Simulation summary

Mo1 Nb1 Ti4 [P3m1] was studied in rMS-RPBEl, where its electronic DOS in a window of about ±0.2 eV centered on the Fermi energy equals 1.463 states/eV per atom.
Within r2SCAN, Al5 Co1 Rh4 [P4/m] is found to have an electronic DOS in a window of about ±0.2 eV centered on the Fermi energy of 0.290 states/eV per atom.
Within PBEsol, Nb4SnC2P [P-6m2] (remark: doubtful: the average over energy may be far from the value at the Fermi level itself, and can even change the other way) is found to have an electronic DOS in a window of about ±0.2 eV centered on the Fermi energy of 0.418 states/eV per atom.
Within r2SCAN, Hf1 Se1 Te1 [C2/m] (-0.75% (100) biaxial strain) is found to have an electronic DOS in a window of about ±0.2 eV centered on the Fermi energy of 0.065 states/eV per atom.
Within HSE06, Cu1 Si2 Zr6 [P6̄2m] is found to have an electronic DOS in a window of about ±0.2 eV centered on the Fermi energy of 0.685 states/eV per atom.
Within AM05+SOC, Se3 Te1 [R3̄c] (remark: doubtful) is found to have an electronic DOS in a window of about ±0.2 eV centered on the Fermi energy of 0.524 states/eV per atom.
Al1 Co2 Ga2 [P3̄m1] was studied in r2SCAN, where its electronic DOS in a window of about ±0.2 eV centered on the Fermi energy equals 0.771 states/eV per atom, its ħω_p (directional average) equals 4.869 eV, its Drude plasma frequency for light polarized in the basal plane equals 4.965 eV, its Drude plasma energy ħω_p along the c axis equals 4.671 eV, its ⟨ρλ⟩ (orientational average) equals 8.436 10⁻¹⁶ Ω m² and its ρ_0λ within the basal plane equals 8.042 10⁻¹⁶ Ω m².
Within MS0, N2 Nb1 Ti1 Zr2 [Amm2] (fixed HfZr₂TiN₂ cell) is found to have an electronic DOS in a window of about ±0.2 eV centered on the Fermi energy of 0.448 states/eV per atom.
La3 Mg1 O1 [Pm3̄m] was studied in WC (remark: doubtful), where its electronic DOS in a window of about ±0.2 eV centered on the Fermi energy equals 0.678 states/eV per atom.
In1 Mg1 Pd1 Ti1 [P4mm] was studied in AM05, where its electronic DOS in a window of about ±0.2 eV centered on the Fermi energy equals 0.879 states/eV per atom.
Mg1 N1 Y3 [Pm3̄m] (+1.5% (001) biaxial strain) was studied in rMGGAC (remark: doubtful: the average over energy may be far from the value at the Fermi level itself, and can even change the other way), where its electronic DOS in a window of about ±0.2 eV centered on the Fermi energy equals 0.630 states/eV per atom.
As measured, Co4N (Pm-3m) has an ordered moment of 1.48 μB (film, for Co, 300 K, XMCD). Co4N [Pm-3m] (-1% uniaxial strain along [111]) was studied in r2SCAN, where its electronic DOS in a window of about ±0.2 eV centered on the Fermi energy equals 0.932 states/eV per atom, its electron spin polarization in an energy window around E_F equals -78.60 %, its largest on-site spin moment equals 2.100 μB, its elastic strain energy equals 0.398 meV per atom and its uniaxial stress (tension positive) equals -1.655 GPa.